Calculated properties

At the HSE06@PBE level, a nanosheet of GeSe (under an in-plane biaxial strain of +0.8%) shows a theoretical band gap of 1.33 eV. According to HSE06@PBE, AuBiO$_{6}$Sn$_{2}$ (Pmm2, no. 25) has a theoretical band gap of 1.28 eV. According to GGA-PBE, C$_{4}$NbTa$_{3}$ (Pm$\bar{3}$m, no. 221) (+0.8% biaxial strain parallel to (001)) has a theoretical band gap of 0.00 eV. According to GFN1-xTB (tight binding), TaTi3S8 (P-3m1) (remark: doubtful: it relaxed to a cell whose proportions differ from the given one's by over 8%) has a theoretical band gap of 0.00 eV. At the rev-vdW-DF2 level, AsIn$_{2}$P (Pmn2$_{1}$, no. 31) shows a theoretical band gap of 0.00 eV. At the r²SCAN level, INaSiSr$_{2}$ (P4mm, no. 99) ([001] axis strained uniaxially by +2%) (remark: doubtful: so small a gap may close between the k-points) shows a theoretical band gap of 0.10 eV. At the GGA-PBE level, CuPt-ordered As$_{2}$GaIn (R3m, no. 160) (+2% biaxial strain parallel to (0001)) (remark: doubtful: the gap is so narrow that the bands may be crossed or inverted) shows a theoretical band gap of 0.04 eV. Measurements on Ga0.5In0.5As (alloy, F-43m) find a band gap of 0.72 eV (polycrystal, 300 K, direct, n = 5e16 to 2.5e18 cm-3, photoconductivity). According to PW91, EuIn2Si2 (P4mm) has a theoretical band gap of 0.00 eV. According to GGA-PBE, Pb$_{3}$S$_{2}$Se (I4/mmm, no. 139) (biaxially strained by +2.4% in the (001) plane, cell otherwise fixed) has a theoretical band gap of 0.57 eV. At the r²SCAN level, Ge$_{3}$O$_{8}$Sn$_{5}$ (Cm, no. 8) shows a theoretical band gap of 0.96 eV. According to LDA, F$_{2}$GeN$_{2}$Si (Cmmm, no. 65) (at a pressure of 6 GPa) has a theoretical band gap of 1.31 eV. According to r²SCAN, Mn5Pt2Pd3 (P2/m) has a theoretical band gap of 0.00 eV. According to GGA-PBE, AlFe$_{2}$Ir (P4/mmm, no. 123) has a theoretical band gap of 0.00 eV. According to PW91, CN$_{5}$Nb$_{5}$Zr (P3m1, no. 156) (at a pressure of 8 GPa) has a theoretical band gap of 0.00 eV. According to GGA-PBEsol, C$_{4}$Mo$_{3}$Nb$_{3}$ (P4mm, no. 99) (at a pressure of 2.5 GPa) has a theoretical band gap of 0.00 eV. At the vdW-DF2 level, GeO$_{6}$Si$_{2}$ (C222, no. 21) (+1.5% biaxial strain parallel to (001)) shows a theoretical band gap of 4.53 eV. At the HSE06@PBE level, Hf$_{2}$S$_{6}$Zr (C2/m, no. 12) (-0.5% biaxial strain parallel to (001)) shows a theoretical band gap of 1.63 eV. At the vdW-DF-cx level, AsGaInSb (Pmm2, no. 25) (at a pressure of 2 GPa) shows a theoretical band gap of 0.00 eV. According to PBE0@PBE, a nanosheet of GeBiSbTe4 (biaxially strained in plane by +2%) has a theoretical band gap of 1.16 eV. At the GGA-PBEsol level, Au4SnSb (R3) (at 8 GPa) shows a theoretical band gap of 0.00 eV. According to GGA-PBEsol, AsNb$_{2}$P (Imm2, no. 44) ([001] axis strained uniaxially by +1.5%) has a theoretical band gap of 0.00 eV. According to HSE06@PBE, Al$_{4}$As$_{6}$Ga$_{3}$P (Cm, no. 8) (-2% biaxial strain parallel to (100)) has a theoretical band gap of 1.85 eV. At the GW (G0W0 from PBE) level, HfO2 (P42/nmc) shows a theoretical band gap of 6.35 eV. In experiments on HfO2 (phase not stated), the band gap is 5.55 eV. At the PBE0 level, Zn6S5Te (P3m1) shows a theoretical band gap of 1.76 eV. According to GGA-PBE, PbZnSSe (R3m) has a theoretical band gap of 1.05 eV. According to HSE06@PBE, AsGe$_{2}$SbTe$_{5}$ (P3m1, no. 156) (+0.8% biaxial strain parallel to (0001)) (remark: doubtful: the step to a band edge, which was taken from another method's bands, may not hold here) has a theoretical band gap of 0.35 eV. According to LAK, N$_{2}$TaZr (P$\bar{6}$m2, no. 187) has a theoretical band gap of 0.00 eV. At the LDA level, HfO$_{4}$S$_{4}$Sn$_{3}$ (Cmmm, no. 65) shows a theoretical band gap of 0.00 eV. According to WC, LaO$_{3}$Sc (P3m1, no. 156) (at a pressure of 4.5 GPa) has a theoretical band gap of 3.56 eV. Experiment gives LaO3Sc (Pnma) at ambient pressure a band gap of 6.0 eV (onset of optical conductivity). According to HSE06@PBE, O$_{6}$SnSr$_{2}$Zr (Pmna, no. 53) has a theoretical band gap of 4.11 eV. According to HSE06@PBE, AsGa$_{2}$P (P3m1, no. 156) has a theoretical band gap of 1.53 eV. In experiments on GaP0.5As0.5 (alloy, F-43m), the band gap is 2.05 eV. According to GGA-PBEsol, cubic BaZrO3 (Pm-3m) (on the lattice of SrZrO3) has a theoretical band gap of 3.19 eV. Measurements on unstrained BaZrO3 (Pm-3m) find a band gap of 5.02 eV (powder, diffuse reflectance).